DFT results

We ran B1WC on Ag2SiS2Se (Imm2) and found that its calculated band gap is 1.33 eV. We ran LAK on C16H10CdN4O2 (P-1, #2) (remark: doubtful: it includes the strain energy of another functional's geometry) and found that its formation energy is -0.20 eV per atom. We ran rev-vdW-DF2 on Ge3Se2S (Amm2) (+1.6% biaxial strain in the (001) plane) and found that its density of states within about 0.2 eV of the Fermi level is 0.065 states/eV per atom, its energy relative to the unstrained cell is 2.153 meV/atom and its mean in-plane stress, positive in tension is 1.020 GPa. When HfZrSi4C6 (Cm) is calculated with r2SCAN, the volume is 12.1 Å³ per atom. We ran r²SCAN0 on wurtzite-stannite Cu2ZnSiS4 and found that its calculated band gap is 3.69 eV. Experiment gives it a band gap of 3.04 eV (orthorhombic, wurtzite-derived). When Hf3Pt2NiGe3 (P3m1, #156) is calculated with r2SCAN, the mean electron effective mass is 1.00 electron masses. When Sr2BiSbO6 (R-3) is calculated with MS2, the onset of strong absorption (10 per μm) is 3.151 eV, the reflectance at 589 nm is 16.48 %, the refractive index at 589 nm is 2.367, the extinction coefficient at 589 nm is 0.000, the refractive index at 193 nm is 1.918 and the extinction coefficient at 193 nm is 1.096. When MnFeCo3Ni3 (Cccm, #66) (+2% (001) biaxial strain) is calculated with r2SCAN, the lattice constant a is 7.028 Å, the lattice constant b is 7.369 Å, the lattice constant c is 6.959 Å, the density is 8.544 g/cm³, the mean distance to the nearest neighbour is 2.471 Å and the shortest distance from Fe to its first shell of neighbours is 2.466 Å. We ran rMS-RPBEl on Ta2MoSi2C5 (P3m1) (P3m1 order with 36% unlike pairs) and found that its calculated band gap is 0.00 eV. We ran HLE17 on In2S2Te (R3m, #160) (-2.25% strain applied along the [0001] axis) and found that its calculated band gap is 0.00 eV. When Hf11Mo (Immm, #71) is calculated with SOGGA11, the density of states within about 0.4 eV of the Fermi level is 1.162 states/eV per atom. We ran HSE06+D3 on HP1-SiS2 (-3.6% strain applied along the [001] axis) and found that its volume is 23.6 Å³ per atom. Experimentally, unstrained SiS2 (I-42d) has a volume of 21.34 Å³/atom (diffraction). We ran r2SCAN on CdV2O6 (Amm2) and found that its mean electron effective mass is 1.61 electron masses. When SrInCuS2Se (Cmcm, #63) is calculated with PBEsol, the calculated smallest direct gap is 0.328 eV. We ran PBEsol0+SOC on K2TiWN4 (I-4, #82) and found that its calculated band gap is 3.69 eV. We ran rVV10 on Nb2Rh (Fmmm) and found that its density of states within about 0.2 eV of the Fermi level is 1.024 states/eV per atom and its mean Fermi velocity is 4.217 10⁵ m/s. We ran HLE16 on ordered Cd0.2Hg0.4Zn0.4Se (R3m, #160) and found that its calculated band gap is 0.97 eV. We ran HSE06 on ordered Ba0.5Sr0.5Co2O4 (P-3, #147) (+1.5% strain applied along the [0001] axis) and found that its largest spin moment on one atom is 2.914 μB. When MgWO4 (I41/a, #88) is calculated with PET-OMat-S (machine-learned potential) (remark: without LO-TO splitting), the highest zone-center phonon frequency is 839 cm⁻¹. In the lab, MgWO4 (P2/c) shows a highest zone-centre phonon of 917 cm⁻¹ (Raman spectroscopy). We ran r²SCAN+rVV10 on C10H8BrP3O2 (P21/m) and found that its calculated band gap is 2.51 eV. When Ba2AlNbO6 (Fm-3m, #225) (+2% (111) biaxial strain, out-of-plane dimension fixed) is calculated with mBEEF (remark: doubtful: the result may have an error that comes from the set-up or the analysis), the mean electron effective mass is 1.22 electron masses. When Ba6Ni5O15 (R32, #155) (+2% (10-10) biaxial strain) is calculated with r2SCAN, the largest spin moment on one atom is 1.619 μB and the mean in-plane stress, positive in tension is 4.129 GPa. When GdY3Lu4O12 (Pm, #6) is calculated with r2SCAN, the net magnetic moment is 0.35 μB per atom. When Pb4SbAsBr2 (I-4m2) (+3% biaxial strain in the (001) plane) is calculated with PET-OMAD-S (machine-learned potential), the volume is 32.8 Å³ per atom. When RbGaHf2O6 (P4/mmm, #123) is calculated with r2SCAN, the calculated smallest direct gap is 2.402 eV. We ran HSE06 on Ta4RhFe3 (P4/mmm, #123) ([100]–[001] shear strain: +1.5%) and found that its net magnetic moment is 0.66 μB per atom. We ran PBEsol on RbLaSe2 (R-3m, #166) and found that its calculated smallest direct gap is 2.459 eV. When C2H6Zn (P21/c, #14) (under 1 GPa pressure) is calculated with LDA, the volume is 8.0 Å³ per atom. We ran PET-OMAD-S+D3(BJ) (machine-learned potential) on C5H6O2 (P21/c, #14) and found that its lowest optical phonon at the zone centre (negative if imaginary) is 22.89 cm⁻¹. When MgZrNi4 (F-43m) is calculated with PBEsol, the formation energy is -0.43 eV per atom. When ZrTeClI (R3m, #160) is calculated with HLE17, the hole mass (harmonic mean over directions) is 1.076 m_e. We ran vdW-DF3-opt1 on TaNb2Cu2Al7 (Cm, #8) and found that its density of states within about 0.4 eV of the Fermi level is 0.543 states/eV per atom.